SnTiBa₂O₆ (Fm3̄m, no. 225)
functional: GGA-PBEsol
remark: without LO-TO splitting
maximum zone-center phonon frequency (no LO-TO splitting): 751 cm⁻¹

Cu₅MgO₆ (Cm, no. 8)
functional: MACE-MPA-0 (machine-learned potential)
remark: without LO-TO splitting
maximum zone-center phonon frequency (no LO-TO splitting): 526 cm⁻¹

SbNbO₄ (P2₁/c, no. 14), started as P21/c
functional: GGA-PBEsol
remark: without LO-TO splitting
maximum zone-center phonon frequency (no LO-TO splitting): 860 cm⁻¹

Cs2PtC2 (P-3m1)
functional: DFT-LDA
remark: without LO-TO splitting
maximum zone-center phonon frequency (no LO-TO splitting): 1821 cm⁻¹
lab value: highest zone-centre phonon 1835 cm⁻¹ (powder, Raman)

TiGe (P6₃/mmc, no. 194), on the lattice of SnGe
functional: GGA-PBE
remark: without LO-TO splitting
maximum zone-center phonon frequency (no LO-TO splitting): 155 cm⁻¹

SiGe (R-3m), +0.5% biaxial strain in the (0001) plane
functional: PET-MAD-S 1.6 (machine-learned potential)
remark: without LO-TO splitting
maximum zone-center phonon frequency (no LO-TO splitting): 466 cm⁻¹
lab value: Si0.5Ge0.5 (diamond-type random alloy, Fd-3m): highest zone-centre phonon 490 cm⁻¹ (film, 300 K, Raman scattering)

HgGeSeTe (P4/mmm)
functional: PET-OMat-S (machine-learned potential)
remark: without LO-TO splitting
maximum zone-center phonon frequency (no LO-TO splitting): 118 cm⁻¹

B3 AlSb, on the lattice of GaSb
functional: GGA-PBE
remark: without LO-TO splitting
maximum zone-center phonon frequency (no LO-TO splitting): 305 cm⁻¹
lab value: unstrained AlSb (F-43m): highest zone-centre phonon 319 cm⁻¹ (infrared reststrahlen reflectivity)

GaAl5P6 (P3m1), on the lattice of GaAl5As6
functional: GGA-PBE
remark: without LO-TO splitting
maximum zone-center phonon frequency (no LO-TO splitting): 413 cm⁻¹

LiInO (P4/mmm, no. 123), +4.5% biaxial strain in the (110) plane, other dimensions held
functional: PET-OMAD-S (machine-learned potential)
remark: without LO-TO splitting
maximum zone-center phonon frequency (no LO-TO splitting): 348 cm⁻¹

La2YLuO6 (P3m1)
functional: MACE-MPA-0 (machine-learned potential)
remark: without LO-TO splitting
maximum zone-center phonon frequency (no LO-TO splitting): 532 cm⁻¹

cubic VC
functional: r2SCAN meta-GGA
remark: without LO-TO splitting
maximum zone-center phonon frequency (no LO-TO splitting): 535 cm⁻¹

cubic perovskite SnCaO₃ (Pm3̄m, no. 221)
functional: CHGNet 0.3.0 (machine-learned potential)
remark: without LO-TO splitting
maximum zone-center phonon frequency (no LO-TO splitting): 687 cm⁻¹

PbMg₂Se₂S (Cmc2₁, no. 36)
functional: PET-OMAD-S (machine-learned potential)
remark: without LO-TO splitting
maximum zone-center phonon frequency (no LO-TO splitting): 341 cm⁻¹

Zr2Nb3CN4 (Immm)
functional: MACE-MPA-0 (machine-learned potential)
remark: without LO-TO splitting
maximum zone-center phonon frequency (no LO-TO splitting): 554 cm⁻¹

SnGeO₄ (Cmmm, no. 65)
functional: rev-vdW-DF2
remark: without LO-TO splitting
maximum zone-center phonon frequency (no LO-TO splitting): 737 cm⁻¹

Al₂CoRh (P4/mmm, no. 123), -0.75% uniaxial strain along [100]
functional: GGA-PBE
remark: without LO-TO splitting
maximum zone-center phonon frequency (no LO-TO splitting): 372 cm⁻¹

Al₃As₂Sb (P3m1, no. 156)
functional: PET-OMat-S+D3(BJ) (machine-learned potential)
remark: without LO-TO splitting
maximum zone-center phonon frequency (no LO-TO splitting): 371 cm⁻¹

GaIn₂As₃ (Imm2, no. 44), +4.5% shear strain between [001] and [100]
functional: PET-OMat-S (machine-learned potential)
remark: without LO-TO splitting
maximum zone-center phonon frequency (no LO-TO splitting): 234 cm⁻¹

Zn₃Mg₂Se₅ (R3m, no. 160)
functional: MACE-MPA-0 (machine-learned potential)
remark: without LO-TO splitting
maximum zone-center phonon frequency (no LO-TO splitting): 306 cm⁻¹

Mo₃VS₆Se₂ (Pm, no. 6)
functional: GFN1-xTB (tight binding)
remark: doubtful: it relaxed to a cell whose proportions differ from the given one's by over 8%; without LO-TO splitting
maximum zone-center phonon frequency (no LO-TO splitting): 389 cm⁻¹

MoSeTe (P6̄m2, no. 187), +2% biaxial strain in the (0001) plane
functional: rev-vdW-DF2
remark: without LO-TO splitting
maximum zone-center phonon frequency (no LO-TO splitting): 322 cm⁻¹

NbLaSr₂O₆ (I4/m, no. 87)
functional: MACE-MPA-0 (machine-learned potential)
remark: without LO-TO splitting
maximum zone-center phonon frequency (no LO-TO splitting): 743 cm⁻¹

Ga₂In₂SeTe₃ (Fmm2, no. 42), +2.4% biaxial strain in the (001) plane, other dimensions held
functional: PET-OMAD-S (machine-learned potential)
remark: without LO-TO splitting
maximum zone-center phonon frequency (no LO-TO splitting): 229 cm⁻¹

In₃SrNaP₄ (P4̄3m, no. 215)
functional: PET-OMAD-S+D3(BJ) (machine-learned potential)
remark: without LO-TO splitting
maximum zone-center phonon frequency (no LO-TO splitting): 378 cm⁻¹

AlInAsSb (Pmm2, no. 25)
functional: PBE+D3(BJ)
remark: without LO-TO splitting
maximum zone-center phonon frequency (no LO-TO splitting): 329 cm⁻¹

zinc blende InAs (F4̄3m, no. 216), -1.5% uniaxial strain along [111]
functional: GGA-PBEsol
remark: without LO-TO splitting
maximum zone-center phonon frequency (no LO-TO splitting): 213 cm⁻¹
lab value: unstrained InAs (F-43m): highest zone-centre phonon 215 cm⁻¹ (polycrystal, far-infrared reflectivity)

TiSnPb₂O₆ (P4mm, no. 99)
functional: MACE-MPA-0 (machine-learned potential)
remark: without LO-TO splitting
maximum zone-center phonon frequency (no LO-TO splitting): 828 cm⁻¹

NiCo₂Fe (P4/mmm, no. 123)
functional: MACE-MPA-0 (machine-learned potential)
remark: without LO-TO splitting
maximum zone-center phonon frequency (no LO-TO splitting): 239 cm⁻¹

Zn2CdO3 (Cmc21), +2% biaxial strain in the (001) plane
functional: GGA-PBE
remark: without LO-TO splitting
maximum zone-center phonon frequency (no LO-TO splitting): 481 cm⁻¹

PtW (P4/mmm, no. 123), -4.5% uniaxial strain along [110], other dimensions held
functional: GGA-PBE
remark: without LO-TO splitting
maximum zone-center phonon frequency (no LO-TO splitting): 181 cm⁻¹

ZrHf₃O₈ (I4̄2m, no. 121)
functional: GGA-PBE
remark: without LO-TO splitting
maximum zone-center phonon frequency (no LO-TO splitting): 692 cm⁻¹